{"compound": "Ga₄Se₃S", "space_group": "P3m1, no. 156", "method": "PBE+D3(BJ)", "calculated E_g (direct) [eV]": 0.927}
{"compound": "TiHfO₄", "space_group": "P2/c, no. 13", "system": "(001) in-plane biaxial strain of +1.6%, no out-of-plane cell relaxation", "method": "WC", "calculated E_g (direct) [eV]": 2.971}
{"compound": "W₂SSe₃", "system": "two-dimensional crystal, in-plane uniaxial ε = +1.6%, ⊥ shortest lattice translation, other dimensions kept constant", "method": "GFN1-xTB (tight binding)", "calculated E_g (direct) [eV]": 1.952}
{"compound": "La₂O₂Se", "space_group": "P3̄m1, no. 164", "system": "-1% (0001) biaxial strain", "method": "DFT (PBE)", "calculated E_g (direct) [eV]": 2.465}
{"compound": "ScGaN2", "space_group": "R-3m", "system": "on the lattice of ScInN2", "method": "PBE0", "calculated E_g (direct) [eV]": 3.050}
{"compound": "Bi₂TlRbO₄", "space_group": "C2, no. 5", "system": "uniaxially strained by +2% along [100], zero transverse strain", "method": "r2SCAN+D3(BJ)", "calculated E_g (direct) [eV]": 2.536}
{"compound": "TiSnPb₂O₆", "space_group": "P4mm, no. 99", "system": "+2.4% [110] uniaxial strain", "method": "PBE0", "calculated E_g (direct) [eV]": 3.963}
{"compound": "ilmenite-type SnMnO₃", "method": "r2SCAN0", "calculated E_g (direct) [eV]": 3.662, "maximum local spin moment [Bohr magnetons]": 4.615}
{"compound": "BeSnS₂", "space_group": "P6̄m2, no. 187", "method": "PW91", "calculated E_g (direct) [eV]": 1.339}
{"compound": "4H-ZnS", "system": "initial space group P63mc, form 1", "measured": "band gap = 3.85 eV (4H)", "method": "DFT (PBEsol)", "calculated E_g (direct) [eV]": 1.903}
{"compound": "PaOBr₃", "space_group": "C2/m, no. 12", "method": "HSE06 hybrid DFT", "calculated E_g (direct) [eV]": 3.148}
{"compound": "WMoTe₄", "system": "two-dimensional crystal", "method": "HSE06@PBE", "calculated E_g (direct) [eV]": 1.698}
{"compound": "AlGaLi₂O₄", "space_group": "C2/m, no. 12", "method": "PBE0@PBE", "calculated E_g (direct) [eV]": 7.212}
{"compound": "Al₈Se₅S₃", "space_group": "Cm, no. 8", "method": "DFT-LDA", "calculated E_g (direct) [eV]": 1.340}
{"compound": "InGa₂P₃", "space_group": "P3m1, no. 156", "system": "-0.75% (0001) biaxial strain", "method": "DFT (PBEsol)", "calculated E_g (direct) [eV]": 0.961}
{"compound": "ZnMgO₂", "space_group": "Pm, no. 6", "system": "-1% (010) biaxial strain", "measured": "ZnMgO2 (alloy, P63mc): band gap = 4.5 eV (film)", "method": "DFT (PBEsol)", "calculated E_g (direct) [eV]": 1.672}
{"compound": "LuYAl2O6", "space_group": "P4/mmm", "system": "on the lattice of LaYAl2O6", "method": "DFT (PBEsol)", "calculated E_g (direct) [eV]": 3.506}
{"compound": "wurtzite MgTe", "space_group": "P6₃mc, no. 186", "system": "+1.6% (112̄0) biaxial strain", "measured": "unstrained MgTe (β, wurtzite, P63mc): band gap = 3.49 eV (direct)", "method": "GW (G₀W₀@PBE)", "calculated E_g (direct) [eV]": 3.369}
{"compound": "SnS₂", "system": "two-dimensional crystal, ε_biax = +4.5% in plane", "method": "PBEsol+D3(BJ)", "calculated E_g (direct) [eV]": 1.731}
{"compound": "rock-salt ZnO", "space_group": "Fm-3m", "measured": "ZnO (wurtzite, P63mc): band gap = 3.37 eV", "method": "DFT (PBE)", "calculated E_g (direct) [eV]": 2.322}
{"compound": "GaAlO3", "space_group": "R-3", "measured": "GaAlO3 (alloy, R-3c): band gap = 6.45 eV (film, XPS energy-loss onset)", "method": "DFT (PBE)", "calculated E_g (direct) [eV]": 4.276}
{"compound": "AlF₃", "space_group": "Pm3̄m, no. 221", "system": "-2% (001) biaxial strain", "measured": "unstrained AlF3 (R-3c): band gap = 11.0 eV (approximate value)", "method": "r2SCAN meta-GGA", "calculated E_g (direct) [eV]": 9.697}
{"compound": "NaPSeTe", "space_group": "P3m1, no. 156", "system": "with the lattice vectors of NaAsSeTe", "method": "HSE06@PBE", "calculated E_g (direct) [eV]": 0.391}
{"compound": "LaLuAl2O6", "space_group": "I-42m", "system": "+2.4% uniaxial strain along [001]", "method": "HSE06@PBE", "calculated E_g (direct) [eV]": 5.401}